Calculated properties

Crystal, Symmetry, measured, Theory, Remark, Formation energy per atom [eV atom⁻¹]
CdSnPBi, R3m, -, PBE+D3(BJ), doubtful: it includes the strain energy of another functional's geometry, 0.03
Al3Cu3Ir2, "P-6m2, hexagonal", -, DFT-r2SCAN, doubtful: it includes the strain energy of another functional's geometry, -0.38
Co14Cr3Pr2, "R-3m, rhombohedral", -, DFT-PBE, -, 0.04
CdCu5O6, Cm, -, SCAN, doubtful: it includes the strain energy of another functional's geometry, -0.62
demicheleite-(Cl) (BiSCl), Pnma, "formation enthalpy = -207.5 kJ/mol (powder, 298 K, decomposition pressure measurements)", DFT (LDA), -, -0.99
ordered W0.5Mo0.5O3, "P4cc, tetragonal", -, DFT-PBE, doubtful: it includes the strain energy of another functional's geometry, -2.03
MoHfS5, "Pm, monoclinic", -, PET-OMAD-S (machine-learned potential), -, -0.63
CuKRbBr4, "I-4m2, tetragonal", -, PET-OMat-S (machine-learned potential), -, -1.16
PZT 50/50, "P4/mmm, tetragonal", -, DFT-r2SCAN, doubtful: it includes the strain energy of another functional's geometry, -2.62
Ti3La4O12, "R-3, rhombohedral", -, SevenNet-l3i5 (machine-learned potential), -, -3.35
ZnHgSSe, "R3m, rhombohedral", -, DFT-PBEsol, -, -0.45
SnReS3Se, P3m1, -, DFT-PBEsol, doubtful: it includes the strain energy of another functional's geometry, -0.23